First-principles data

Within r2SCAN+rVV10, In3Br4 [#221] is found to have a volume of 33.5 Å³/atom.
Sr2RhCd [#225] was studied in r2SCAN, where its volume equals 27.3 Å³/atom.
Within r2SCAN+U, tungsten dioxide (WO2) [#19] is found to have a volume of 10.9 Å³/atom. Measurements on WO2 (P21/c) find a volume of 11.09 Å³/atom (diffraction).
wurtzite gallium antimonide was studied in HSE06, where its volume equals 28.9 Å³/atom.
AgGaAl [#156] was studied in r2SCAN, where its volume equals 16.7 Å³/atom.
Within r2SCAN, potassium iron trifluoride (KFeF3) [#221] is found to have a volume of 13.8 Å³/atom. Measurements on KFeF3 (Pm-3m) find a volume of 13.98 Å³/atom (diffraction).
Within r2SCAN, Li2AgSb [#216] is found to have a volume of 18.1 Å³/atom. When it is measured, the volume is 17.83 Å³/atom (diffraction).
Within r2SCANh, ordered Bi2Zr0.75Ti1.25O7 [#1] is found to have a volume of 13.7 Å³/atom.
BaRu2O6 [#162] was studied in r2SCAN, where its volume equals 14.9 Å³/atom.
Within r2SCAN+rVV10, β-bismuth tantalate is found to have a volume of 13.4 Å³/atom. Measurements on BiTaO4 (Pnna) find a volume of 13.72 Å³/atom (diffraction).
Within r2SCAN+rVV10, Ti2Nb2Te [#129] is found to have a volume of 19.8 Å³/atom.
Within r2SCAN, AgCd3 [P63/mmc] is found to have a volume of 19.8 Å³/atom.